First-principles data

According to DFT (r2SCAN), NaSbS2 in R-3m has an E_f of -0.74 eV atom⁻¹.

According to r2SCAN+rVV10, ordered In0.5Al0.5As in R3m has a volume per atom of 25.3 A^3/atom.

According to AMSET without the carriers' screening of phonons (r2SCAN's bands fitted to HSE06's, with spin-orbit coupling), half-Heusler ScNiBi in F-43m (temperature: 300, bands: hse06, carriers: holes, doping: 19) has an AMSET-calculated hole mobility μ_h at 300 K of 414 cm²/Vs, a hole mobility μ_h at 300 K along the second-highest-mobility axis (AMSET) of 414 cm²/Vs, a ratio of POP to total scattering rate for holes in the pristine crystal at T = 300 K of 93 %, a polar optical phonon scattering rate of holes in the pure crystal at 300 K of 9.3 per ps, an AMSET carrier mobility at a p-type doping level of 10¹⁹ cm⁻³ and T = 300 K of 231 cm²/Vs and an AMSET electrical conductivity at 300 K for a hole concentration of 10¹⁹ cm⁻³ of 376 S/cm.

According to r2SCAN+U, rubidium chromium vanadium oxide (RbCrV3O8) in Cm (temperature: 300) (remark: without scattering by spins) has a r2SCAN+U Boltzmann-transport lattice thermal conductivity κ_l along the highest-κ direction at 300 K of 13.62 W/(m·K), a κ_l,avg (300 K, isotopically pure, BTE, r²SCAN+U) of 7.62 W/(m·K), a r2SCAN+U phonon thermal conductivity in the a direction at 300 K from Boltzmann transport theory of 4.31 W/(m·K), a b-axis lattice thermal conductivity κ_l at T = 300 K from Boltzmann transport theory at the r²SCAN+U level of 13.62 W/(m·K) and a κ_ph ∥ c (300 K, BTE, r2SCAN with Hubbard U) of 4.79 W/(m·K).

At the DFT (r2SCAN) level, Na2LiCa3Mg3Sb2AsTe3 in P31m shows a net magnetic moment μ of 0.00 Bohr magnetons per atom.

According to DFT (r2SCAN), ruthenium phosphide (RuP4) in C2/c has a shear modulus of 113 GPa and a Young's modulus of 274 GPa.

At the r2SCAN+U level, Cu3In2CmO6 in C2/m shows a volume per atom of 14.7 A^3/atom.

According to DFT (r2SCAN), the Ti-Pt-Sn compound TiPt6Sn in P4/mmm (no spin) has a volume per atom of 15.7 A^3/atom.

According to r2SCAN+rVV10, K2Cu3O2Cl in R-3m has an E_f of -1.12 eV atom⁻¹.

At the DFT (r2SCAN) level, the (110) surface of La3Ag in P4/mmm shows an E_surf of 0.71 J m⁻².

At the DFT (r2SCAN) level, lutetium oxide (Lu2O3) in R-3c shows a theoretical direct gap E_g^dir of 4.58 eV. Experiment gives Lu2O3 (Ia-3) a band gap of 5.79 eV (optical spectra).

According to G₀W₀@r2SCAN (with r2SCAN's spin-orbit coupling added), radium bromide (RaBr2) in Fm-3m has a theoretical E_g^dir (G0W0+SOC) of 6.72 eV and a theoretical E_g,dir − E_g (G0W0+SOC) of 0.00 eV.

According to DFT (r2SCAN), vanadium phosphide (V4P7) in P-42m has an E_f of -0.62 eV atom⁻¹.

According to DFT (r2SCAN), Al4GeAs3 in P-43m has a net magnetic moment μ of 0.00 Bohr magnetons per atom.

According to hybrid DFT (HSE06), Rb12Th6Se19 in P-1 has a theoretical direct gap E_g^dir of 2.68 eV and a theoretical E_g^SOC of 2.62 eV.

At the r2SCAN linear response, Monte Carlo level, KBa2CrNbReO9 in P3m1 (transition: Curie) shows a Curie temperature from linear-response exchange parameters of 388 K.

At the DFT (PBEsol) level, calcium vanadium oxide (Ca3V2O8) in P21/c shows a bulk modulus B_0 of 48 GPa. Experiment gives Ca3V2O8 (trigonal whitlockite-related, R3c) a bulk modulus of 69 GPa (296 K, high-pressure synchrotron powder XRD).

At the DFT (r2SCAN) level, Zr2TiGeO8 in I-42m shows a bulk modulus B_0 of 235 GPa.

According to DFT (r2SCAN), potassium scandium oxide (KScO2) in R-3m has a theoretical direct gap E_g^dir of 4.66 eV.

At the DFT (r2SCAN) level, YRhPdSb in P4/nmm shows a volumetric mass density of 9.24 g/cm³, an E_compound − E_competing phases of 158 meV atom⁻¹, an E_coh per atom of 4.85 eV atom⁻¹ and an electronic DOS g(E_F) of 0.50 per eV per atom.

At the r2SCAN+rVV10 level, Sr3PbSeS3 in P4/mmm shows a bulk modulus B_0 of 53 GPa.

At the DD-r2SCANH with spin-orbit coupling level, sodium tin chloride (NaSnCl3) in R3c shows a theoretical electronic band gap of 5.43 eV.

According to DFT (r2SCAN), Cs3ScSi2O6F2 in P-3m1 has a shear modulus of 27 GPa and a Young's modulus of 72 GPa.

According to r2SCAN+DMFT at 600 K with no U on the anions and a fixed double counting, lithium copper manganese telluride (LiCu2Mn6Te9) in Imm2 (double counting: fixed, bands: r2scan, kelvin: 600, wavelength: 5000) has an E_g from paramagnetic DMFT optics of 0.0 eV, a DMFT-calculated reflectivity R at λ = 5000 nm of 75 %, an absorption coefficient at a wavelength of 5000 nm from dynamical mean-field theory of 16.5 per μm, a DMFT optical spectral weight below 0.5 eV relative to band theory of 69 %, a flat-surface solar absorptivity calculated by DMFT of 66 % and a DMFT-calculated visible light transmission (VLT) through a 10 nm metal layer of 53 %.

According to an independent-particle absorption spectrum (r2SCAN+rVV10, shifted to HSE06's gap), K5Se3 in I4/m has a Δn(ω→0) in the IPA of 0.129, an independent-particle refractive index in the long-wavelength limit of 1.93, a high-frequency dielectric constant ε_∞ in the independent-particle approximation of 3.74, a photovoltaic efficiency limit for an absorber thickness of 100 nm of 2.1 % and a theoretical blueshift of the optical absorption onset from the electronic band gap of 2.01 eV.

At the DD-RSH-CAM with spin-orbit coupling level, tetragonal beta-Bi2O3 shows a theoretical electronic band gap of 2.92 eV. As measured, it has a band gap of 2.58 eV (β, tetragonal).

According to hybrid DFT (HSE06), MgBe3SiN4 in P42/m has a theoretical electronic band gap of 5.47 eV.

According to DD-RSH-CAM, VO2F in P63/m has a theoretical DD-RSH-CAM E_g(min. direct) − E_g(fundamental) of 0.19 eV.

At the hybrid DFT (HSE06) level, ZrTiRu2Rh2Al2 in R-3m shows a volume per atom of 14.4 A^3/atom.

According to DFT (r2SCAN), Na5Ba2Te2 in P4/nmm (wavelength: 800, thickness: 10) has a plasma energy (minimum over polarisation directions) of 0.35 eV, an intermediate-to-maximum principal plasma frequency ratio of 1, a transparency bandwidth above the lowest plasmon energy of 0.49 eV, a R(800 nm) of 89 %, a plasmonic quality factor −ε_1/ε_2 at 800 nm of 6.79 and a perceptual lightness L* of 55.

At the DFT (r2SCAN) level, the (001) surface of Pd3Ag2Au3 in I-4m2 shows an E_surf of 1.33 J m⁻².

According to DFT (r2SCAN), the (001) facet of strontium hafnium oxide (Sr2HfO4) in P42/ncm has a VBM depth below vacuum of 4.35 eV.